Within DFT (r2SCAN), monoclinic Ag$_2$AlBO$_4$ (space group P2$_1$/c, No. 14) is found to have an average volume per atom of 11.0 Å^3/atom.

Fe2CoBe7Al2 (space group R-3m) was studied in DFT (r2SCAN), where its formation energy equals -0.23 eV atom⁻¹.

orthorhombic TiW$_2$O$_6$ (space group Pbcn, No. 60) was studied in r2SCAN+U, where its mass density equals 8.45 g/cm³ and its E$_{hull}$ (compound itself excluded from the hull) equals 32 meV/atom.

The (212) surface of Nb2V10Au3Hg (space group Pmmm) was studied in DFT (PBEsol), where its electron work function equals 4.27 eV.

monoclinic BaFe$_4$O$_7$ (space group C2/c, No. 15) was studied in r2SCAN+U, where its bulk modulus equals 83 GPa.

orthorhombic CsMn$_2$SbBr$_2$ (space group Cmm2, No. 35) was studied in DFT (r2SCAN), where its net magnetic moment μ equals 0.27 Bohr magnetons per atom.

orthorhombic Ca$_3$Pb$_2$Sn$_4$ (space group Cmmm, No. 65) was studied in r2SCAN+rVV10, where its mass density equals 6.78 g/cm³, its cohesive energy (E$_{coh}$) equals 3.46 eV atom⁻¹ and its electronic density of states at the Fermi level N(E$_F$) equals 0.376 per eV per atom.

InMoN2 (space group C2/m) was studied in r2SCAN+rVV10, where its calculated band gap equals 0.00 eV.

Sb2Po2Se (space group R-3m) was studied in rev-vdW-DF2, where its mass density equals 7.59 g/cm³, its E$_{hull}$ (compound itself excluded from the hull) equals -10 meV/atom and its electronic density of states at the Fermi level N(E$_F$) equals 0.00 per eV per atom.

Cu6Sn (space group C2/m) was studied in DFT (r2SCAN), where its formation energy equals 0.02 eV atom⁻¹.

PdTiS2 (space group P3m1) was studied in r2SCAN+rVV10, where its net magnetic moment μ equals 0.00 Bohr magnetons per atom.

orthorhombic Al$_5$N$_6$ (space group Imm2, No. 44) was studied in DFT (r2SCAN), where its mass density equals 2.84 g/cm³, its E$_{hull}$ (compound itself excluded from the hull) equals 189 meV/atom and its cohesive energy (E$_{coh}$) equals 5.54 eV atom⁻¹.

Within DFT (r2SCAN), monoclinic InAl$_3$N$_4$ (space group P2$_1$, No. 4) is found to have a mass density of 4.54 g/cm³, an E$_{hull}$ (compound itself excluded from the hull) of 35 meV/atom and a cohesive energy (E$_{coh}$) of 5.25 eV atom⁻¹.

Within DFT (r2SCAN), cubic Fe$_3$IrO$_6$ (space group Ia-3, No. 206) is found to have a net magnetic moment μ of 0.00 Bohr magnetons per atom.

triclinic In$_2$NbO$_5$ (space group P1, No. 1) was studied in DFT (r2SCAN), where its calculated direct band gap equals 2.98 eV.

Within DFT (r2SCAN), zircon-type GdVO$_4$ is found to have a bulk modulus of 134 GPa. As measured, GdVO4 (I41/amd) has a bulk modulus of 114.6 GPa (powder, ultrasonic measurements).

Within DFT (r2SCAN), MgHfZn2 (space group P4/mmm) is found to have a formation energy of -0.19 eV atom⁻¹.

Within r2SCAN+rVV10, beta-PbF$_2$ is found to have an average volume per atom of 17.1 Å^3/atom. Experimentally, it has a volume of 17.46 Å³/atom (diffraction).

triclinic Cu$_2$GeO$_5$ (space group P-1, No. 2) was studied in DFT (r2SCAN), where its formation energy equals -0.98 eV atom⁻¹.

hexagonal Sr$_3$SnO$_4$ (space group P6$_3$mc, No. 186) was studied in DFT (r2SCAN), where its mass density equals 5.35 g/cm³, its E$_{hull}$ (compound itself excluded from the hull) equals 128 meV/atom and its cohesive energy (E$_{coh}$) equals 5.02 eV atom⁻¹.

Fe9In3O16 (space group P1) was studied in r2SCAN+U, where its mass density equals 5.65 g/cm³.

Within hybrid DFT (HSE06), orthorhombic CsK$_2$LiGe$_4$ (space group Pnma, No. 62) is found to have a calculated band gap of 1.85 eV.

Within DFT (r2SCAN), trigonal Ta$_3$Fe$_3$BiSb$_2$ (space group P3m1, No. 156) is found to have a formation energy of -0.04 eV atom⁻¹.

Within r2SCAN+rVV10, trigonal Cd$_5$MnO$_4$(OH)$_7$F$_2$ (space group P3m1, No. 156) is found to have a mass density of 4.03 g/cm³, an E$_{hull}$ (compound itself excluded from the hull) of 102 meV/atom and a cohesive energy (E$_{coh}$) of 3.60 eV atom⁻¹.